Computed values

AgTaO3 (silver tantalate) [R-3c, #167] was studied in PBE, where its formation energy per atom equals -2.00 eV atom⁻¹.
SnHgS2 [R3m] was studied in PET-OMAD-S (machine-learned potential) (remark: doubtful: it includes the strain energy of another functional's geometry), where its formation energy per atom equals -0.22 eV atom⁻¹.
Within MACE-MPA-0+D3(BJ) (machine-learned potential), MoSSe [Cm, #8] is found to have a formation energy per atom of -0.84 eV atom⁻¹.
Within PBE, MgZnSi2O6 [C2/c, #15] (remark: doubtful: it includes the strain energy of another functional's geometry) is found to have a formation energy per atom of -2.52 eV atom⁻¹.
La3CuGeSe7 [P63] was studied in PW91 (remark: doubtful: it includes the strain energy of another functional's geometry), where its formation energy per atom equals -1.42 eV atom⁻¹.
Within PBEsol, K2AlInTe4 [I-42m] is found to have a formation energy per atom of -0.71 eV atom⁻¹.
Zr2CSn MAX phase [P63/mmc] was studied in r2SCAN (remark: doubtful: it includes the strain energy of another functional's geometry), where its formation energy per atom equals -0.92 eV atom⁻¹.
Cs2PbCdBr3Cl3 [Pmmm, #47] was studied in r2SCAN, where its formation energy per atom equals -1.67 eV atom⁻¹.
Within PET-OMAD-S (machine-learned potential), Sr6Ca5La3 [Pm, #6] is found to have a formation energy per atom of 0.13 eV atom⁻¹.
Within LDA, BaFe2S4 [I4/m, #87] is found to have a formation energy per atom of -1.11 eV atom⁻¹.
Within PBE, PbGe2Si3C6 [P31m, #157] is found to have a formation energy per atom of 0.33 eV atom⁻¹.
InAu3O2 [Pmma, #51] was studied in r2SCAN, where its formation energy per atom equals -0.13 eV atom⁻¹.
TiHfZrNbO8 [Pmmm] was studied in PBE (remark: doubtful: it includes the strain energy of another functional's geometry), where its formation energy per atom equals -3.07 eV atom⁻¹.
Within r2SCAN, B2 LiAg is found to have a formation energy per atom of -0.16 eV atom⁻¹.
Within AM05, KNa2Nb3O9 [P3m1] (remark: doubtful: it includes the strain energy of another functional's geometry) is found to have a formation energy per atom of -2.54 eV atom⁻¹.
Mg5CdSeTe5 [Cm, #8] was studied in PBEsol+D3(BJ) (remark: doubtful: it includes the strain energy of another functional's geometry), where its formation energy per atom equals -0.72 eV atom⁻¹.
Within LDA, Ti4TaMo2Al9 [Pmmm] is found to have a formation energy per atom of -0.33 eV atom⁻¹.
TaNbWCo9 [R3m] was studied in r2SCAN (remark: doubtful: it includes the strain energy of another functional's geometry), where its formation energy per atom equals 0.02 eV atom⁻¹.
Within r2SCAN, Sn2Sb2Se5 [Cm] (remark: doubtful: it includes the strain energy of another functional's geometry) is found to have a formation energy per atom of -0.31 eV atom⁻¹. In the lab, Sn2Sb2Se5 (phase not stated) shows a formation enthalpy of -338.6 kJ/mol (298 K, EMF).
CoCuAl2 [Cmme, #67] was studied in PBE, where its formation energy per atom equals -0.38 eV atom⁻¹.
Within SevenNet-l3i5 (machine-learned potential), CoPtSi2 [Pmc21, #26] is found to have a formation energy per atom of -0.61 eV atom⁻¹.
Within PBEsol, Ga2AlAs2Sb [P3m1, #156] is found to have a formation energy per atom of -0.25 eV atom⁻¹.
AuSn2 [I4/mmm] was studied in MACE-MPA-0 (machine-learned potential), where its formation energy per atom equals -0.07 eV atom⁻¹. In experiments on AuSn2 (Pbca), the formation enthalpy is -42.61 kJ/mol (solution calorimetry).
Within MACE-MPA-0 (machine-learned potential), an isolated sheet of Sn3PbO4 is found to have a formation energy per atom of -1.35 eV atom⁻¹.
Cs2FI [P4/mbm, #127] was studied in PW91 (remark: doubtful: it includes the strain energy of another functional's geometry), where its formation energy per atom equals -2.11 eV atom⁻¹.
Within PBEsol, Mg4ZnO5 [Immm, #71] is found to have a formation energy per atom of -2.49 eV atom⁻¹.
GaP3O9 (gallium metaphosphate) [Cc, #9] was studied in LDA (remark: doubtful: it includes the strain energy of another functional's geometry), where its formation energy per atom equals -2.36 eV atom⁻¹.
Within AM05, ScInAl2O6 [Cm] is found to have a formation energy per atom of -2.73 eV atom⁻¹.
Within PBE, InVO4 (indium vanadate) [Cmcm, #63] (remark: doubtful: it includes the strain energy of another functional's geometry) is found to have a formation energy per atom of -1.97 eV atom⁻¹.
Within SevenNet-0 (machine-learned potential), Ti2HfCN2 [Imm2, #44] is found to have a formation energy per atom of -1.54 eV atom⁻¹.
Within PW91, SnGeTi2O8 [Pmmm, #47] (remark: doubtful: it includes the strain energy of another functional's geometry) is found to have a formation energy per atom of -2.32 eV atom⁻¹.
Within MACE-MPA-0 (machine-learned potential), NbW2 [Fmmm, #69] is found to have a formation energy per atom of -0.06 eV atom⁻¹.